First-principles data

* α-B6O, N-for-O substitution, 25% N: mBJ calculated max. energy gap near EF 1.413 eV, calculated HOMO-LUMO gap 0.506 eV
* calcite-type ZnCO3, neutral vacant Zn site, 40-atom cell: HSEsol calculated max. energy gap near EF 5.289 eV, calculated HOMO-LUMO gap 0.000 eV, total magnetic moment per cell 1.994 μB, largest local magnetic moment (spin contribution) 0.134 μB
* B1 MgS, As-for-S substitution, 3.7% As: r²SCAN+D4 calculated max. energy gap near EF 2.591 eV, calculated HOMO-LUMO gap 0.000 eV
* Ga2AlPAs2 (Pm), Te substituting for P (next to 2 Al and 2 Ga), 1 in 4: PBEsol calculated max. energy gap near EF 0.727 eV, calculated HOMO-LUMO gap 0.000 eV
* tetragonal ordered Mg0.5Zn0.5O (P4/mmm): PBE calculated max. energy gap near EF 1.433 eV, calculated HOMO-LUMO gap 1.433 eV [lab value: Mg0.5Zn0.5O (alloy, P63mc): band gap 4.5 eV (film)]
* trigonal ordered In0.5Ga0.5P (P3m1), neutral vacant In site, 36-atom cell: PBEsol+D3 (remark: doubtful) calculated max. energy gap near EF 0.583 eV [lab value: undoped In0.5Ga0.5P (alloy, F-43m): band gap 1.9 eV (298 K, direct, random alloy (disordered Ga/In))]
* rhombohedral ordered In1.5Ga0.5O3 (R3), neutral vacant In site (site 1 of 3), 40-atom cell: PBE calculated max. energy gap near EF 1.139 eV, calculated HOMO-LUMO gap 0.000 eV
* Sb2SeTe2, Bi-for-Se substitution in a sheet, under +1.2% of biaxial strain in its plane, 1 in 7: HSE06 calculated max. energy gap near EF 0.374 eV, calculated HOMO-LUMO gap 0.092 eV, largest local magnetic moment (spin contribution) 0.144 μB
* tetragonal ordered Cd0.5Zn0.5S (P-4m2): PBEsol calculated max. energy gap near EF 1.375 eV, calculated HOMO-LUMO gap 1.375 eV
* orthorhombic KCl (Immm), O-for-Cl substitution, under -1% of biaxial strain in the (110) plane, 1 in 16: PBEsol (remark: doubtful) calculated max. energy gap near EF 3.418 eV, calculated HOMO-LUMO gap 0.565 eV [lab value: undoped KCl (phase not stated): band gap 8.7 eV (crystal band edge)]
* monoclinic ordered Hf0.25Zr0.5Ti0.25O2 (P2), S-for-O substitution (site 2 of 4), 1 in 32: HSE03 calculated max. energy gap near EF 3.581 eV, calculated HOMO-LUMO gap 3.581 eV
* orthorhombic Ga2AlAs3 (Imm2), Te-for-As substitution (next to 2 Al and 2 Ga), 1 in 15: revPBE+D3(BJ) calculated max. energy gap near EF 0.515 eV, calculated HOMO-LUMO gap 0.000 eV
* monoclinic ordered Sc0.5Al0.5BN2 (Pm), neutral vacant Al site, 32-atom cell: PBEsol calculated max. energy gap near EF 1.548 eV, calculated HOMO-LUMO gap 0.000 eV
* trigonal NaBiTeSe (P3m1): PBE calculated max. energy gap near EF 0.836 eV, calculated HOMO-LUMO gap 0.836 eV
* Bi2Sb4Se3Te6, two-dimensional crystal: HSE06 calculated max. energy gap near EF 1.064 eV, calculated HOMO-LUMO gap 1.064 eV
* tetragonal Ba2ZrPbO6 (I4/m): rev-vdW-DF2 calculated max. energy gap near EF 2.190 eV, calculated HOMO-LUMO gap 2.190 eV
* Al2S3 (Cc): HSE06@PBE calculated max. energy gap near EF 3.976 eV, calculated HOMO-LUMO gap 3.976 eV [lab value: Al2S3 (α, P61): band gap 4.1 eV (300 K)]
* trigonal ordered Hf0.5Zr0.5Se2 (P-3m1), neutral Cu at an interstitial site, 24-atom cell: B3LYP calculated max. energy gap near EF 0.588 eV, calculated HOMO-LUMO gap 0.000 eV
* monoclinic B3N2P (Cm), C-for-N substitution (site 1 of 4), 1 in 12: PBEsol calculated max. energy gap near EF 0.612 eV, calculated HOMO-LUMO gap 0.000 eV
* A-La2O3, Cl-for-O substitution (4-fold site), 1 in 18: PBE+D3(BJ) calculated max. energy gap near EF 3.597 eV, calculated HOMO-LUMO gap 0.000 eV [lab value: undoped La2O3 (P-3m1): band gap 6.0 eV]
* orthorhombic ordered K0.5Na0.5LiTe (Pmma): PBEsol calculated max. energy gap near EF 2.004 eV, calculated HOMO-LUMO gap 2.004 eV
* rhombohedral GeSi13 (R3m): LDA calculated max. energy gap near EF 0.466 eV, calculated HOMO-LUMO gap 0.466 eV
* β-SiC: HSE06 calculated max. energy gap near EF 2.278 eV, calculated HOMO-LUMO gap 2.278 eV [lab value: band gap 2.3 eV (β (cubic, 3C))]
* orthorhombic ordered Hf0.25Zr0.75O2 (Amm2), Lu-for-Zr substitution (site 2 of 2), 1 in 6: RPBE calculated max. energy gap near EF 4.198 eV, calculated HOMO-LUMO gap 0.000 eV